Calculated properties

Calculations on LaNiI (P$\bar{3}$m1, trigonal) with HSE06 yield a calculated minimum direct band gap of 0.42 eV. Calculations on ordered Mg$_{0.75}$Zn$_{0.25}$S (P$\bar{4}$3m, cubic) with r2SCAN yield a calculated minimum direct band gap of 3.59 eV. Calculations on La$_3$GaSe$_6$ (Cmc2$_1$, orthorhombic) with HSE06 yield a calculated minimum direct band gap of 2.53 eV. With r²SCANh, we obtain for In$_4$Se$_3$ (Pnnm, orthorhombic) a calculated minimum direct band gap of 0.99 eV, a density ρ of 5.76 g cm⁻³ and an energy above the convex hull of competing phases of 20 meV atom⁻¹. Experiment gives In4Se3 (Pnnm) a band gap of 0.64 eV (orthorhombic, direct). With HSE06, we obtain for Cu2CdSnS4 (Pmn21) a calculated minimum direct band gap of 1.16 eV. In the lab, Cu2CdSnS4 (I-42m) shows a band gap of 1.45 eV. With HSE06, we obtain for AuScS$_2$ (R$\bar{3}$m, rhombohedral) a calculated minimum direct band gap of 3.00 eV and a calculated band gap with SOC of 1.93 eV. Calculations on defect chalcopyrite ZnIn$_2$Te$_4$ with HSE06 yield a calculated minimum direct band gap of 1.71 eV, a calculated band gap with SOC of 1.41 eV, a density ρ of 5.55 g cm⁻³ and an energy above the convex hull of competing phases of -16 meV atom⁻¹. Experimentally, it has a smallest direct gap of 1.87 eV (reflectivity), a band gap of 1.4 eV (indirect, photoconductivity) and a density of 5.83 g/cm³ (defect chalcopyrite). Calculations on Sr3SiO5 (P63mc) with HSE06 yield a calculated minimum direct band gap of 4.21 eV. Calculations on YGaTe$_2$ (P2$_1$/m, monoclinic) with HSE06 yield a calculated minimum direct band gap of 1.36 eV. Calculations on monoclinic Cu$_2$GeS$_3$ with r²SCANh yield a calculated minimum direct band gap of 1.16 eV, a calculated band gap with SOC of 1.15 eV, a density ρ of 4.48 g cm⁻³ and an energy above the convex hull of competing phases of -8 meV atom⁻¹. Measurements on it find a band gap of 1.59 eV (exciton photoluminescence) and a density of 4.36 g/cm³. With HSE06, we obtain for inverse spinel MgGa$_2$O$_4$ (Imma, orthorhombic) a calculated minimum direct band gap of 4.53 eV. With HSE06, we obtain for CsSmTe$_2$ (P6$_3$/mmc, hexagonal) (remark: 4f levels left out) a calculated minimum direct band gap of 2.70 eV and a calculated band gap with SOC of 1.64 eV. Calculations on Ga$_2$Si$_2$O$_7$ (P2$_1$/c, monoclinic) with HSE06 yield a calculated minimum direct band gap of 5.86 eV and a calculated band gap with SOC of 5.83 eV. With r²SCANh, we obtain for Sr2Nb2O7 (Cmcm) a calculated minimum direct band gap of 3.68 eV, a calculated band gap with SOC of 3.67 eV, a density ρ of 5.14 g cm⁻³ and an energy above the convex hull of competing phases of -6 meV atom⁻¹. In the lab, Sr2Nb2O7 (Cmc21) shows a density of 5.206 g/cm³ (from XRD lattice parameters). In the lab, Sr2Nb2O7 (layered perovskite, Cmc21) shows a band gap of 3.9 eV. In the lab, Sr2Nb2O7 (phase not stated) shows a band gap of 3.9 eV (indirect, with tail to 3.4 eV, photoelectrolysis quantum efficiency). With HSE06, we obtain for orpiment (As$_2$S$_3$) a calculated minimum direct band gap of 2.94 eV and a calculated band gap with SOC of 2.72 eV. In experiments on it, the band gap is 2.5 eV (monoclinic). In experiments on As2S3 (phase not stated), the smallest direct gap is 2.9 eV (single crystal, 10 K, strong direct-transition edge, optical absorption). Calculations on half-Heusler ScNiSb with HSE06 yield a calculated minimum direct band gap of 1.57 eV. With HSE06, we obtain for Sr5TaN5 (Pbcm) a calculated minimum direct band gap of 2.11 eV. Calculations on wolframite InTaO$_4$ (P2/c, monoclinic) with HSE06 yield a calculated minimum direct band gap of 5.53 eV, a density ρ of 8.25 g cm⁻³ and an energy above the convex hull of competing phases of -54 meV atom⁻¹. Calculations on Cd$_3$SbCl$_3$ (Pm, monoclinic) with HSE06 yield a calculated minimum direct band gap of 1.44 eV. Calculations on Zn2GaPN4 (I-4) with HSE06 yield a calculated minimum direct band gap of 4.41 eV. Calculations on SrYScTe$_4$ (P2/m, monoclinic) with HSE06 yield a calculated minimum direct band gap of 1.02 eV and a calculated band gap with SOC of 0.73 eV. With HSE06, we obtain for KScH$_2$As$_2$O$_8$ (C2/c, monoclinic) a calculated minimum direct band gap of 6.27 eV. With HSE06, we obtain for In$_2$Ga$_3$As$_3$S$_3$ (Pmm2, orthorhombic) a calculated minimum direct band gap of 1.63 eV, a calculated band gap with SOC of 1.60 eV, a density ρ of 4.55 g cm⁻³ and an energy above the convex hull of competing phases of 27 meV atom⁻¹. With HSE06, we obtain for Bi$_3$InS$_6$ (P2$_1$/m, monoclinic) a calculated minimum direct band gap of 1.78 eV.